First-principles data

| Formula | Symmetry | Case | Functional | Remark | Result | lab value |
|---|---|---|---|---|---|---|
| TiSSe | P3m1 | sheet, 1 layer | revPBE | doubtful | work function 5.4 eV | - |
| PbSbAsO₆ | P312, no. 149 | - | DFT (PBEsol) | - | hole conductivity effective mass (directional harmonic mean) 0.657 m₀ | - |
| Ta3V2C5 | Immm | (001) surface, 7.7 Å film | DFT (PBEsol) | - | density of electronic states g(E) within roughly 0.2 eV on either side of the Fermi level 0.526 states/eV per atom | - |
| rutile VO₂ | P4₂/mnm, no. 136 | point defect In_V, on 1 of 8 sublattice sites | LAK | - | density of electronic states g(E) within roughly 0.4 eV on either side of the Fermi level 0.341 states/eV per atom; degree of spin polarisation around E_F 99.64 %; total magnetization of the cell 6 μ_B; largest on-site spin moment 1.131 μ_B | - |
| Al₄NAs₂P | Pmm2, no. 25 | - | DFT (r2SCAN) | - | cell volume per atom 18 Å³ per atom | - |
| AlB2-type TiB₂ | - | point defect Sc_Ti, on 1 of 8 sublattice sites | DFT (PBE) | doubtful: it includes the strain energy of another functional's geometry | substitution energy 0.7 eV | - |
| MoSSe | P3m1, no. 156 | point defect V_Se⁰ (site 4 of 4), 36-atom supercell | HSE06@PBE | - | calculated largest eigenvalue gap in the neighborhood of the Fermi level 0.723 eV; calculated gap between the highest occupied and lowest unoccupied levels 0.723 eV | MoSSe (P3m1): optical gap = 1.68 eV (film, 1 layer, photoluminescence) |
| InGaAlAs₃ | Pmm2, no. 25 | - | PET-OMAD-S (machine-learned potential) | - | ΔH_f -0.3 eV atom⁻¹ | - |
| W₂FeB₂ | Immm, no. 71 | (100)-oriented surface, slab thickness = 7.9 Å | DFT (PBE) | - | magnetic moment per atom 0.1 μ_B/atom | - |
| W2Mo2S5Se3 | Pm | neutral S-on-Mo antisite (next to 5 S and 1 Se), 24-atom cell, from the pure elements | PBE+D3(BJ) | - | E_form 5.6 eV | - |
| α-SnO | P4/nmm | sheet, 1 layer | PBE+D3 | - | calculated direct gap E_g,dir 3.254 eV | bulk SnO (P4/nmm): smallest direct gap = 2.5 eV |
| ordered Hf₀.₅Zr₀.₅TiNbN₃ | C2, no. 5 | - | DFT (r2SCAN) | - | cell volume per atom 11 Å³ per atom | - |
| In₂S₃ | R3̄m, no. 166 | isolated sheet, 2L | revPBE+D3 | - | VBM depth below vacuum 6.6 eV | - |
| Al₃PAs₂ | P3m1, no. 156 | point defect V_Al⁰ (next to 3 As and 1 P), 24-atom supercell | DFT (PBE) | - | average outward displacement of the defect's nearest neighbors -0.076 Å; largest host-atom relaxation distance 0.093 Å | - |
| Cs₃SbAsI₉ | P3m1, no. 156 | - | LAK | doubtful: it includes the strain energy of another functional's geometry | ΔH_f -1.1 eV atom⁻¹ | - |
| γ-InSe | - | isolated sheet, 3L | MACE-MPA-0+D3(BJ) (machine-learned potential) | - | cleavage energy E_cl 0.3 J m⁻² | - |
| ordered Mg₀.₅Zn₀.₅O | R3m, no. 160 | (112̄0)-oriented surface, slab thickness = 6.5 Å | GLLB-SC | - | calculated band gap E_g 4.8 eV | Mg0.5Zn0.5O (alloy): band gap = 4.5 eV (film) |
| rutile SnO₂ | - | (001)-oriented surface, slab thickness = 4.8 Å | PET-OMat-S (machine-learned potential) | - | surface energy γ 1.9 J m⁻² | - |
| Hf₄NiP | P4/mcc, no. 124 | (101)-oriented surface, slab thickness = 4.0 Å | DFT (PBEsol) | - | surface energy γ 2.0 J m⁻² | - |
| LuScSi₂O₇ | C2, no. 5 | point defect Luᵢ⁰, 33-atom supercell | r2SCAN+rVV10 | - | calculated largest eigenvalue gap in the neighborhood of the Fermi level 3.866 eV; calculated gap between the highest occupied and lowest unoccupied levels 0.336 eV | - |
| PtSiSe₂TeS | Cm, no. 8 | isolated sheet, 2L | PBE+D3(BJ) | doubtful | electron affinity χ 5.3 eV | - |
| LiRuGa₂ | Fm3̄m, no. 225 | (110)-oriented surface, slab thickness = 6.4 Å | DFT (r2SCAN) | - | work function 4.4 eV | - |
| CoPdAs | Pnma, no. 62 | (001)-oriented surface, slab thickness = 10.4 Å | DFT (PBE) | - | work function 4.6 eV | - |
| NiClI | R3m, no. 160 | - | PBE+D3(BJ) | without LO-TO splitting | ω_max(Γ) 223 cm⁻¹ | - |
| Si₇C | P4̄m2, no. 115 | point defect V_C⁰, 32-atom supercell | DFT (PBEsol) | - | average outward displacement of the defect's nearest neighbors -0.002 Å; largest host-atom relaxation distance 0.359 Å | - |
| wurtzite MgTe | - | point defect Bi_Mg, on 1 of 18 sublattice sites | HSE06@PBE | - | calculated largest eigenvalue gap in the neighborhood of the Fermi level 1.164 eV; calculated gap between the highest occupied and lowest unoccupied levels 0.992 eV; total magnetization of the cell 1 μ_B; largest on-site spin moment 0.234 μ_B | undoped MgTe (β, wurtzite, P63mc): band gap = 3.49 eV (direct) |
| face-centered cubic Co | - | (001)-oriented surface, slab thickness = 15.8 Å | DFT (PBE) | - | work function 4.6 eV | Co (fcc, Fm-3m): work function = 5 eV |
| ordered BaZr₀.₅Ti₀.₅O₃ | Fm3̄m, no. 225 | point defect V_Ba⁰, relative to the pure elements, supercell of 40 atoms | DFT (PBEsol) | - | E_form 8.9 eV | - |
| TiCrN₂ | P4/mmm, no. 123 | (110)-oriented surface, slab thickness = 6.2 Å | hybrid DFT (HSE06) | - | largest on-site spin moment 3.147 μ_B | - |
| ordered Ga₀.₅Al₀.₅As | Pmc2₁, no. 26 | (010)-oriented surface, slab thickness = 20.8 Å | PBE0@PBE | - | calculated band gap E_g 2.5 eV | - |
| PdNiGeSi | Pmc21 | Pt substituting for Ni, 1 in 8 | revPBE | doubtful: it includes the strain energy of another functional's geometry | substitution energy -0.3 eV | - |
| pyrite FeS₂ | - | point defect Mn_Fe, on 1 of 8 sublattice sites | DFT (PBE) | - | total magnetization of the cell 0.999 μ_B; largest on-site spin moment 1.136 μ_B | - |